Within GGA-PBEsol, CsRbMnH$_6$ in #216 (on the lattice of CsKMnH6) (remark: without LO-TO splitting) is found to have an ω$_{max}$(Γ) of 1703 cm-1.
Within GGA-PBEsol, KO$_3$Br in #160 (remark: without LO-TO splitting) is found to have an ω$_{max}$(Γ) of 770 cm-1.
ordered Ga$_{0.5}$Al$_{0.5}$Sb in #160 (+2.25% shear strain between [1-100] and [11-20]) was studied in CHGNet 0.3.0+D3(BJ) (machine-learned potential) (remark: without LO-TO splitting), where its ω$_{max}$(Γ) equals 273 cm-1.
Within MACE-MPA-0 (machine-learned potential), cubic TiC (at 2.5 GPa) (remark: without LO-TO splitting) is found to have an ω$_{max}$(Γ) of 471 cm-1.
Within GGA-PBE, matlockite-type BaFI in #129 (remark: without LO-TO splitting) is found to have an ω$_{max}$(Γ) of 237 cm-1.
AlScGaN3 in P3m1 was studied in PET-OMat-S (machine-learned potential) (remark: without LO-TO splitting), where its ω$_{max}$(Γ) equals 680 cm-1.
Within GGA-PBEsol, Li$_2$CaI$_4$ in #111 (remark: without LO-TO splitting) is found to have an ω$_{max}$(Γ) of 315 cm-1.
KAl$_4$O$_6$I in #191 was studied in LDA (remark: without LO-TO splitting), where its ω$_{max}$(Γ) equals 1078 cm-1.
Within LDA, IrRhAl$_2$ in #123 (+2% biaxial strain in the (001) plane) (remark: without LO-TO splitting) is found to have an ω$_{max}$(Γ) of 425 cm-1.
PtFe$_3$ in #123 (on the lattice of MnFe3) was studied in GGA-PBEsol (remark: without LO-TO splitting), where its ω$_{max}$(Γ) equals 309 cm-1.
Within GGA-PBEsol, β-Ge$_3$N$_4$ in #176 (remark: without LO-TO splitting) is found to have an ω$_{max}$(Γ) of 890 cm-1. In the lab, Ge3N4 (Fd-3m) shows a highest zone-centre phonon of 854 cm⁻¹ (polycrystal, Raman).
Within GFN1-xTB (tight binding), a sheet of MoSSe (-2% biaxial strain in its plane) (remark: without LO-TO splitting) is found to have an ω$_{max}$(Γ) of 386 cm-1.
Within PET-OMat-S (machine-learned potential), Ir5Ni in P-6m2 (remark: without LO-TO splitting) is found to have an ω$_{max}$(Γ) of 244 cm-1.
Pb$_2$HfZrO$_6$ in #225 was studied in GGA-PBEsol (remark: without LO-TO splitting), where its ω$_{max}$(Γ) equals 847 cm-1.
ScCu$_2$ in #139 was studied in PET-OMAD-S (machine-learned potential) (remark: without LO-TO splitting), where its ω$_{max}$(Γ) equals 266 cm-1.
rock-salt LaAs in Fm-3m (at 2 GPa) was studied in PET-OMat-S (machine-learned potential) (remark: without LO-TO splitting), where its ω$_{max}$(Γ) equals 120 cm-1.
Within GGA-PBE, GeZrO$_4$ in #115 (remark: without LO-TO splitting) is found to have an ω$_{max}$(Γ) of 680 cm-1. As measured, GeZrO4 (I41/a) has a highest zone-centre phonon of 802 cm⁻¹ (powder, Raman spectroscopy).
Within CHGNet 0.3.0 (machine-learned potential), Cu1 Mg1 O2 in P3m1 (remark: without LO-TO splitting) is found to have an ω$_{max}$(Γ) of 480 cm-1.
Within r²SCAN+D4, AlBiO$_3$ in #148 (-1.2% biaxial strain in the (0001) plane) (remark: without LO-TO splitting) is found to have an ω$_{max}$(Γ) of 760 cm-1.
Within r²SCAN, OsGe in #198 (on the lattice of OsSi) (remark: without LO-TO splitting) is found to have an ω$_{max}$(Γ) of 339 cm-1.
BiSbSe$_3$ in #160 was studied in PBE+D3(BJ) (remark: without LO-TO splitting), where its ω$_{max}$(Γ) equals 193 cm-1.
CsCl-type RuSi (-4.5% uniaxial strain along [001]) was studied in GGA-PBEsol (remark: without LO-TO splitting), where its ω$_{max}$(Γ) equals 262 cm-1.
orthorhombic PbCl$_2$ was studied in GGA-PBEsol (remark: without LO-TO splitting), where its ω$_{max}$(Γ) equals 219 cm-1.
AgLiO in #123 (at 2.5 GPa) was studied in revPBE+D3(BJ) (remark: without LO-TO splitting), where its ω$_{max}$(Γ) equals 594 cm-1.